Ga3AlN4 (space group Pm) | PET-OMAD-S+D3(BJ) (machine-learned potential) | average volume per atom 11 Å^3/atom
AlIn6As7 (space group Cm), uniaxial ε_[100] = +1.6%, ε⊥ = 0 | r²SCAN | average nearest-neighbor distance 2.602 Å | shortest In nearest-neighbour distance 2.642 Å | first-shell In bond distance (max.) 2.675 Å
Ga3In2YSc3Sb9 (space group P31m) | vdW-DF (remark: doubtful: it includes the strain energy of another functional's geometry) | enthalpy of formation -0.2 eV per atom
TiHfPbSrO6 (space group I-4) | SevenNet-l3i5 (machine-learned potential) | enthalpy of formation -2.8 eV per atom
AlGaInN3 (space group P3m1), (11-20) in-plane biaxial strain of +1.5% | GGA-PBE | static dielectric constant κ 70
YSc5N6 (space group P2/m) | HSE | calculated Eg (direct) 0.880 eV
NbCrCN (space group R3m) | SCAN (remark: doubtful) | electronic density of states near the Fermi level (within about 0.2 eV) 0.176 states/eV per atom | spin polarisation near the Fermi level -91.83 %
KLaSi4 (space group Pmmm) | GGA-PBEsol | mass density 3.295 g/cm^3 | average nearest-neighbor distance 2.660 Å | lattice parameter a 3.916 Å | lattice parameter b 4.411 Å | c lattice constant 8.471 Å | ⟨d⟩ from the K site to its 16 NNs 3.711 Å
Hf3ZrO8 (space group C222), (010) in-plane biaxial strain of +2% | GGA-PBEsol | calculated energy gap 4.0 eV
W2SSe3, atomically thin sheet | PBEsol+SOC (remark: doubtful) | CBM depth below vacuum 3.9 eV
VN (space group P6_3/mmc), (0001) in-plane biaxial strain of -3% | PET-OMat-S (machine-learned potential) | softest optical mode frequency at q = 0 (negative if unstable) 249.4 cm^-1
TlInPt (space group F-43m) | GGA-PBEsol (remark: without LO-TO splitting) | highest Γ-point phonon frequency 124 cm^-1
NbHf2FeO8 (space group Cmm2) | PET-OMat-S (machine-learned potential) | shear modulus (VRH average) 91.48 GPa | VRH Young's modulus 237.3 GPa | Poisson's ratio (Voigt–Reuss–Hill average) 0.297 | polycrystalline longitudinal sound velocity 6.636 km s⁻¹ | polycrystalline shear wave velocity 3.564 km s⁻¹ | Debye temperature (elastic) 515.0 K
NiAs-type NiBi (space group P63/mmc), -0.8% biaxial strain in the (11-20) plane | LDA | electronic density of states near the Fermi level (within about 0.2 eV) 0.647 states/eV per atom
epsilon-TiH2 (space group I4/mmm), +1.6% biaxial strain in the (001) plane | GGA-PBEsol | average volume per atom 7 Å^3/atom; vs experiment: unstrained TiH2 (I4/mmm): volume 7.25 Å³/atom (diffraction)
InF3 (space group R-3c), under 5 GPa | PET-MAD-S 1.6 (machine-learned potential) | average volume per atom 13 Å^3/atom; vs experiment: InF3 (R-3c) at ambient pressure: volume 15.19 Å³/atom (diffraction)
AlTi (space group P4/nmm), uniaxial ε_[110] = +3%, ε⊥ = 0 | GGA-PBEsol (remark: doubtful) | energy relative to the unstrained structure 5.907 meV/atom
LiPt2Fe (space group P4/mmm) | rSCAN (remark: not the ground state) | calculated energy gap 0.0 eV
HgCdAsI (space group R3m), (11-20) in-plane biaxial strain of +1.5% | GGA-PBE | perpendicular strain ε⊥ along the (11-20) normal -1.272 %
CuPt-ordered GaInSb2 (space group R3m), (0001) in-plane biaxial strain of -2% | LDA (remark: without LO-TO splitting) | highest Γ-point phonon frequency 217 cm^-1
TiSiO4 (space group F-43m), under 4 GPa | BLYP (remark: doubtful) | harmonic mean of the directional hole effective masses 1.621 mₑ
Pb3SSeTe (space group Imm2) | LAK (remark: doubtful: it includes the strain energy of another functional's geometry) | enthalpy of formation -0.6 eV per atom
CuW (space group P4/mmm), (001) in-plane biaxial strain of -2% | GGA-PBE | average volume per atom 14 Å^3/atom
NiCoPd2Ge2 (space group P-6m2) | GGA-PBE | calculated energy gap 0.0 eV
RbO (space group Immm) | SevenNet-l3i5 (machine-learned potential) | average volume per atom 23 Å^3/atom
Zn4CdS5 (space group R3m), (10-10) in-plane biaxial strain of -2.4% | GGA-PBEsol | calculated Eg (direct) 1.563 eV; vs experiment: Zn4CdS5 (alloy, F-43m): band gap 3.25 eV (film, 190 nm, optical absorption)
corundum-type Cr2O3 | LDA | highest spin moment of any atom 2.689 μ_B; vs experiment: ordered moment 2.8 μB (corundum, for Cr, neutron diffraction)
β-Ga2Se3 | GLLB-SC | calculated Eg (direct) 2.006 eV; vs experiment: band gap 1.98 eV (β, 300 K, electrical)
Cd3Mn (space group P4/mmm) | vdW-DF2 | magnetic moment 0.0 Bohr magnetons per atom
NbScGe2 (space group Pmn2_1) | PET-OMat-S (machine-learned potential) | average volume per atom 18 Å^3/atom
Al3Ga3In2N8 (space group Pm), (001) in-plane biaxial strain of -1% | r²SCAN | average electron effective mass 0.22 mₑ
zinc-blende InN | PET-MAD-S 1.6 (machine-learned potential) | average volume per atom 16 Å^3/atom; vs experiment: InN (P63mc): volume 15.39 Å³/atom (diffraction)